Calculated properties

We ran GFN1-xTB (tight binding) on AlGa₂P₃ (space group I4̄m2) (+1% strain along the [100] axis, no transverse cell relaxation) and found that its energy relative to the unstrained cell is 0.859 meV/atom and its uniaxial stress, positive in tension is 1.234 GPa. In the lab, unstrained O2Si (P63/mmc) shows a volume of 15.23 Å³/atom (diffraction). We ran RPBE on β-tridymite O₂Si (space group P6₃/mmc) (-0.8% axial strain in the [0001] direction) and found that its volume is 17.7 Å³/atom. We ran PBE on Al₂Se₄Zn (space group I4̄) (-3% axial strain in the [001] direction) (remark: without LO-TO splitting) and found that its top optical phonon is 361 cm-1. We ran PBEsol on AuBiTe₂ (space group P3m1) and found that its density of states within about 0.2 eV of the Fermi level is 0.291 states/eV per atom and its mean Fermi velocity is 4.631 10⁵ m/s. When ordered In₀.₅Ga₁.₅O₃ (space group Cm) ((010)-plane biaxial strain: -1%) is calculated with PBE, the volume is 11.7 Å³/atom. We ran PET-OMAD-S (machine-learned potential) on HfO₃Sr (space group P4/mbm) ((110)-plane biaxial strain: -1.5%) and found that its energy relative to the unstrained cell is 7.660 meV/atom and its mean in-plane stress, positive in tension is -6.208 GPa. We ran PBEsol on Pb₃SSe₂ (space group Immm) and found that its volume is 27.5 Å³/atom. We ran PBE on anatase HfO2 (space group I41/amd) and found that its mean electron mass is 0.62 m_e.